1. Gd<sub>2</sub>Ge<sub>2</sub>O<sub>7</sub> in P1: r2SCAN formation enthalpy -2.77 eV/atom
2. AuCuNiSe in Immm: r²SCAN+rVV10 cell volume per atom 15.5 Å3/atom
3. FeBi<sub>2</sub>O<sub>5</sub> in P1: r²SCAN+U+rVV10 (remark: the magnetic order is undecided) largest local moment 3.78 μB, magnetic polarization J 0.04 T, energetic preference for ferromagnetism over the lowest-lying alternative ordering -46 meV per magnetic atom
4. AuRh<sub>5</sub>C<sub>4</sub> in C2/m: r2SCAN magnetization M 0.00 μB per atom
5. ZrCr<sub>2</sub>NiO<sub>6</sub> in R-3: r²SCAN+U mass per unit volume 5.49 g/cm³, energy relative to competing phases 67 meV atom⁻¹
6. Te<sub>2</sub>Se<sub>2</sub>O<sub>3</sub> in C2: r²SCAN+rVV10 formation enthalpy -0.60 eV/atom
7. Mn7Ir2Ga in I41/amd: r2SCAN mass per unit volume 9.87 g/cm³, energy relative to competing phases 41 meV atom⁻¹, E<sub>coh</sub> 4.27 eV/atom, density of states at the Fermi energy 0.52 per eV per atom
8. Ru<sub>7</sub>Mo in P-6m2: r2SCAN formation enthalpy -0.04 eV/atom
9. GaMn<sub>4</sub>Ti<sub>3</sub>H in P4/mmm, double counting: fixed, bands: r2scan, kelvin: 600: r²SCAN+DMFT at 600 K with a fixed double counting, paramagnetic PM-state E<sub>gap</sub> (DMFT) 0.0 eV, largest DMFT instantaneous local moment m<sub>inst</sub> along the spin quantisation axis 2.62 μB
10. SrMgZr3CN4 in R3m: r2SCAN mass per unit volume 5.79 g/cm³, energy relative to competing phases 48 meV atom⁻¹, E<sub>coh</sub> 6.17 eV/atom
11. Ga<sub>3</sub>BaSbO<sub>5</sub> in Cm: r2SCAN mass per unit volume 4.97 g/cm³, energy relative to competing phases 148 meV atom⁻¹, E<sub>coh</sub> 4.67 eV/atom
12. Ag<sub>2</sub>SrF<sub>4</sub> in R-3m: HSE06 theoretical band-gap energy 2.96 eV
13. Cd<sub>6</sub>LiNa<sub>11</sub>Ge<sub>6</sub>S<sub>24</sub> in P1: r²SCAN+rVV10 mass per unit volume 3.02 g/cm³, energy relative to competing phases 26 meV atom⁻¹, E<sub>coh</sub> 3.42 eV/atom
14. Au<sub>3</sub>CuNbAs<sub>3</sub> in Cm: r²SCAN+rVV10 cell volume per atom 17.8 Å3/atom
15. 4H-AlN: r2SCAN mass per unit volume 3.27 g/cm³, energy relative to competing phases 13 meV atom⁻¹, E<sub>coh</sub> 5.81 eV/atom [experiment: AlN (hexagonal, P63mc): density = 3.255 g/cm³ (298 K); AlN (wurtzite, P63mc): cohesive energy = 5.8 eV per atom]
16. ordered Ge<sub>0.75</sub>Si<sub>0.25</sub>O<sub>2</sub> in C2/m: AFQMC on the volume (with the RPA's size correction) B<sub>AFQMC</sub> 255 GPa, AFQMC atomic volume 8.91 Å3/atom, ΔV/V (AFQMC − DFT) 0.0 %
17. Tl<sub>4</sub>O<sub>4</sub>C in Pc: r²SCAN+rVV10 mass per unit volume 8.34 g/cm³, energy relative to competing phases 15 meV atom⁻¹, E<sub>coh</sub> 4.21 eV/atom
18. Rh<sub>3</sub>Mn<sub>3</sub>Si<sub>2</sub>B (20-21) surface in P-62m: r2SCAN surface formation energy 1.97 J m-2
19. TiMn2 in I4/mmm, no spin: r2SCAN mass per unit volume 7.19 g/cm³, E<sub>coh</sub> 3.59 eV/atom, density of states at the Fermi energy 0.631 per eV per atom
20. Ga<sub>2</sub>Fe<sub>6</sub>B (011) surface in Pnnm: r2SCAN work function 4.62 eV
21. SnHgAs<sub>2</sub> in I-42d: r2SCAN cell volume per atom 28.5 Å3/atom
22. WBO<sub>4</sub> in I4<sub>1</sub>/amd: r2SCAN magnetization M 0.00 μB per atom
23. MoMg<sub>3</sub>N<sub>4</sub> in P2<sub>1</sub>/m: r2SCAN cell volume per atom 12.2 Å3/atom
24. Ca<sub>2</sub>GaC<sub>2</sub>N<sub>5</sub> in P2<sub>1</sub>: r2SCAN magnetization M 0.00 μB per atom
25. Th2HfO6 in Pbcn, (311) surface: r2SCAN ionization potential 6.26 eV
26. Ti4GaB7 in Cmcm: r2SCAN formation enthalpy -0.97 eV/atom
27. Ru2WO7 in P21/c: r²SCAN+rVV10 mass per unit volume 7.49 g/cm³, energy relative to competing phases 56 meV atom⁻¹, E<sub>coh</sub> 5.79 eV/atom, density of states at the Fermi energy 0.08 per eV per atom
28. B1 LiCl: r²SCAN+rVV10 cell volume per atom 16.4 Å3/atom [experiment: volume = 17.00 Å³/atom (diffraction)]
29. PbF<sub>2</sub> in I4<sub>1</sub>/amd: r2SCAN formation enthalpy -2.44 eV/atom [experiment: PbF2 (phase not stated): formation enthalpy = -664 kJ/mol, or -2.294 eV/atom (298 K)]
30. AlIrRuFe in P4mm: r2SCAN formation enthalpy -0.51 eV/atom
31. MnReGe<sub>2</sub> in C2/m: r2SCAN mass per unit volume 10.37 g/cm³, energy relative to competing phases 114 meV atom⁻¹, E<sub>coh</sub> 4.60 eV/atom, density of states at the Fermi energy 0.54 per eV per atom
32. CrMo<sub>2</sub>V in Cmme: r2SCAN mass per unit volume 8.48 g/cm³, energy relative to competing phases 23 meV atom⁻¹, E<sub>coh</sub> 4.93 eV/atom, density of states at the Fermi energy 0.42 per eV per atom